Computed values

Crystal; Symmetry; Case; Functional; Remark; Computed min. direct gap [eV]; measured
Ge7Si5; Cm; -3.6% biaxial strain in the (001) plane; rev-vdW-DF2; doubtful: the gap is so narrow that the bands may be crossed or inverted; 0.240; -
Sc2Ge2Te5; P-3m1; -; HSE06 hybrid DFT; -; 1.110; -
PtS; P42/mmc; -; DFT (PBE); -; 0.168; optical gap 0.8 eV (298 K)
ZnInGaTe4; C2; -3% biaxial strain in the (001) plane; HSE06@PBE; -; 1.428; -
ordered In0.5Al0.5Sb; P-4m2; -; revPBE; -; 0.265; -
ordered Ga0.75Al0.25N; Cm; +2% biaxial strain in the (001) plane; HSE06@PBE; -; 3.138; Ga0.75Al0.25N (alloy, P63mc): band gap 3.95 eV (film, 106 nm, 300 K, spectroscopic ellipsometry)
PbHfO3; R3m; -; DFT-LDA; -; 2.934; PbHfO3 (perovskite, Pbam): band gap 3.4 eV (optical measurement)
CsGeI3; P4/mbm; on the lattice of CsSnI3; DFT (PBE); -; 0.933; unstrained CsGeI3 (R3m): band gap 1.63 eV